boron nitride (BN) (space group F-43m) by LAK → atomic volume 6.0 Å3/atom [measured: volume = 5.91 Å³/atom (diffraction)]
NaRhVO4 (space group Pnma) by PBE+U → atomic volume 10.7 Å3/atom
In3PAs2 (space group I-4m2), (001) in-plane biaxial strain of -1.5% by GFN1-xTB (tight binding) → atomic volume 27.2 Å3/atom
NaBiSn2O6 (space group C2/m) by MACE-MPA-0 (machine-learned potential) → atomic volume 16.9 Å3/atom
HfTiO4 (space group R-3m) by PBEsol → atomic volume 9.8 Å3/atom
Ge9Si (space group R3m), +2% uniaxial strain along [11-20] by MACE-MPA-0 (machine-learned potential) → atomic volume 23.3 Å3/atom
NbO2 (space group R-3m) by rev-vdW-DF2 → atomic volume 11.9 Å3/atom [measured: NbO2 (I41/a): volume = 11.71 Å³/atom (diffraction)]
YGa3N4 (space group Pm) by PET-OMat-S (machine-learned potential) → atomic volume 13.3 Å3/atom
Ti2Ni2AlSb (space group R3m), +0.8% biaxial strain in the (0001) plane by PET-OMat-S (machine-learned potential) → atomic volume 16.7 Å3/atom
InAl5N5P (space group P3m1) by MACE-MPA-0 (machine-learned potential) → atomic volume 12.8 Å3/atom
ordered Zr0.5Ti0.5N (space group P-6m2), (0001) in-plane biaxial strain of +1.5% by LDA → atomic volume 10.5 Å3/atom
ordered TiGe0.5Si1.5 (space group P2/c) by r2SCAN → atomic volume 14.4 Å3/atom